First-principles data

crystal; symmetry; case; functional; remark; result; experiment
cubic ScRhNi₄; No. 216; neutral Vac(Rh) defect, 24-atom supercell; HISS; doubtful: the cells may be in different spin or electronic states, so their differences needn't come from the stated change; "electronic density of states near the Fermi level (within about 0.4 eV) 0.380 states/eV per atom; spin polarization around the Fermi energy -43.22 %; cell spin magnetic moment 10.73 μ_B; largest on-site spin moment 1.026 μ_B"; -
trigonal HfV₃Ga₂N₂; No. 156; neutral vanadium on the Hf site, 32-atom supercell; LAK; -; electronic density of states near the Fermi level (within about 0.4 eV) 0.657 states/eV per atom; -
rock-salt ScSe; -; N(Se) defect, on 1 of 16 sublattice sites; PBEsol; -; electronic density of states near the Fermi level (within about 0.4 eV) 0.582 states/eV per atom; -
hexagonal SrZn₃Ga₂; No. 191; -; r2SCAN; -; electronic density of states near the Fermi level (within about 0.4 eV) 0.306 states/eV per atom; -
tetragonal RhPtAg; No. 129; Cu(Ag) defect, 25% Cu-doped; vdW-DF3-opt1; -; electronic density of states near the Fermi level (within about 0.4 eV) 0.970 states/eV per atom; -
cubic IrRhCuSi; No. 216; neutral Vac(Cu) defect, 32-atom supercell; SCAN+rVV10; doubtful: the average over energy may be far from the value at the Fermi level itself, and can even change the other way; electronic density of states near the Fermi level (within about 0.4 eV) 0.446 states/eV per atom; -
Th3P4-type La₃S₄; -; Br(S) defect, on 1 of 16 sublattice sites; PBEsol; doubtful: the average over energy may be far from the value at the Fermi level itself, and can even change the other way; electronic density of states near the Fermi level (within about 0.4 eV) 0.659 states/eV per atom; -
monoclinic Y₄ScSe₇; No. 8; S(Se) defect (site 5 of 7), on 1 of 21 sublattice sites; HSE06; -; electronic density of states near the Fermi level (within about 0.4 eV) 0.143 states/eV per atom; -
cubic Laves phase UAl₂; -; -; HSE06; doubtful: the cells may be in different spin or electronic states, so their differences needn't come from the stated change; "electronic density of states near the Fermi level (within about 0.4 eV) 0.460 states/eV per atom; spin polarization around the Fermi energy 10.07 %; largest on-site spin moment 2.525 μ_B"; -
tetragonal MgTaNi₂; No. 123; Nb(Ta) defect, on 1 of 8 sublattice sites; MS-B86bl; -; electronic density of states near the Fermi level (within about 0.4 eV) 0.672 states/eV per atom; -
cubic LaYRu₄; No. 216; Co(Ru) defect, on 1 of 16 sublattice sites; r2SCAN; -; "electronic density of states near the Fermi level (within about 0.4 eV) 1.112 states/eV per atom; spin polarization around the Fermi energy -3.68 %; largest on-site spin moment 1.791 μ_B"; -
hexagonal NbMo₃C₂N₂; No. 187; neutral Vac(Mo) defect (next to 6 C), 32-atom supercell; r²SCAN+D3(BJ)-ATM; -; electronic density of states near the Fermi level (within about 0.4 eV) 0.341 states/eV per atom; -
trigonal Hf₂Zr₂NbS₁₀; No. 156; neutral Vac(Hf) defect (site 2 of 2), 45-atom supercell; HISS; doubtful: the cells may differ in a second way, such as a distortion that only some of them made, so their differences needn't come from the stated change; electronic density of states near the Fermi level (within about 0.4 eV) 0.038 states/eV per atom; -
monoclinic Ag₂AlTe₃; No. 9; neutral Vac(Al) defect, 36-atom supercell; PBEsol; -; electronic density of states near the Fermi level (within about 0.4 eV) 0.539 states/eV per atom; -
Ni3TeO6-type Mn₂FeWO₆; -; neutral Cuᵢ defect, 40-atom supercell; r2SCAN; -; "electronic density of states near the Fermi level (within about 0.4 eV) 0.217 states/eV per atom; spin polarization around the Fermi energy -90.35 %; cell spin magnetic moment 15 μ_B; largest on-site spin moment 4.198 μ_B"; -
monoclinic Mn₂Fe₄PdNi₅; No. 10; neutral Mn(Ni) defect (next to 4 Fe, 4 Mn, 2 Ni and 2 Pd), 24-atom supercell; HSE06; -; "electronic density of states near the Fermi level (within about 0.4 eV) 0.355 states/eV per atom; spin polarization around the Fermi energy -37.24 %; cell spin magnetic moment 49.66 μ_B; largest on-site spin moment 3.915 μ_B"; -
rhombohedral RuCo₃Ge₃Si; No. 146; -; BEEF-vdW; -; "electronic density of states near the Fermi level (within about 0.4 eV) 0.612 states/eV per atom; spin polarization around the Fermi energy -25.86 %; largest on-site spin moment 0.331 μ_B"; -
orthorhombic LaCe₅CoSn₂; No. 38; -; PBEsol; -; "electronic density of states near the Fermi level (within about 0.4 eV) 3.540 states/eV per atom; spin polarization around the Fermi energy 9.12 %; largest on-site spin moment 0.310 μ_B"; -
CoPt3; Pm-3m; -; rMS-RPBEl; doubtful: the cells may be in different spin or electronic states, so their differences needn't come from the stated change; "electronic density of states near the Fermi level (within about 0.4 eV) 1.369 states/eV per atom; spin polarization around the Fermi energy -49.60 %; largest on-site spin moment 2.185 μ_B"; ordered moment 1.64 μB (L1_2 ordered, for Co, bulk, chemically ordered, polarized neutron scattering)
tetragonal Y₂RuAgC; No. 123; B(C) defect, on 1 of 6 sublattice sites; r2SCAN; -; electronic density of states near the Fermi level (within about 0.4 eV) 0.487 states/eV per atom; -
tetragonal TiPd₃; No. 139; Cd(Pd) defect (site 2 of 2), on 1 of 24 sublattice sites; PBEsol; -; electronic density of states near the Fermi level (within about 0.4 eV) 0.554 states/eV per atom; -
Ta2VC2Si; I4mm; neutral Si-on-Ta antisite (5-fold site), 30-atom cell; r²SCAN-L; -; electronic density of states near the Fermi level (within about 0.4 eV) 0.387 states/eV per atom; -
L10 CoPt; -; -; HISS; doubtful: the cell isn't fully relaxed; "electronic density of states near the Fermi level (within about 0.4 eV) 0.551 states/eV per atom; spin polarization around the Fermi energy -70.00 %; largest on-site spin moment 2.297 μ_B"; ordered moment 1.7 μB (for Co, on a powder)
cubic ZrV₃N₄; No. 221; -; r2SCAN; -; electronic density of states near the Fermi level (within about 0.4 eV) 0.833 states/eV per atom; -
hexagonal Nb₄AlC₂As; No. 187; neutral Al(As) defect, 32-atom supercell; r2SCAN; -; electronic density of states near the Fermi level (within about 0.4 eV) 0.348 states/eV per atom; -
tetragonal Rh₃Pt; No. 139; neutral Oᵢ defect, 32-atom supercell; SOGGA; -; electronic density of states near the Fermi level (within about 0.4 eV) 1.436 states/eV per atom; -
ZrSiP2; Pm; -; r²SCAN-L; -; electronic density of states near the Fermi level (within about 0.4 eV) 0.088 states/eV per atom; -
monoclinic In₅N₂As₃; No. 8; S(N) defect, on 1 of 6 sublattice sites; HISS; -; electronic density of states near the Fermi level (within about 0.4 eV) 0.099 states/eV per atom; -
L10 MnAl; -; Nb(Al) defect, 6.25% Nb-doped; PBEsol; -; "electronic density of states near the Fermi level (within about 0.4 eV) 0.635 states/eV per atom; spin polarization around the Fermi energy -44.13 %; cell spin magnetic moment 34.2 μ_B; largest on-site spin moment 2.278 μ_B"; -
Ge2BiInTe5; P3m1; Zn substituting for In, 1 in 4; HISS; -; electronic density of states near the Fermi level (within about 0.4 eV) 0.122 states/eV per atom; -
orthorhombic Sr₅Cu₃; No. 69; -; r²SCAN+rVV10; -; electronic density of states near the Fermi level (within about 0.4 eV) 0.661 states/eV per atom; -
D022 TiAl₃; -; Fe(Ti) defect, on 1 of 9 sublattice sites; r²SCAN+rVV10; -; "electronic density of states near the Fermi level (within about 0.4 eV) 0.411 states/eV per atom; spin polarization around the Fermi energy -0.43 %; cell spin magnetic moment 2.732 μ_B; largest on-site spin moment 2.481 μ_B"; -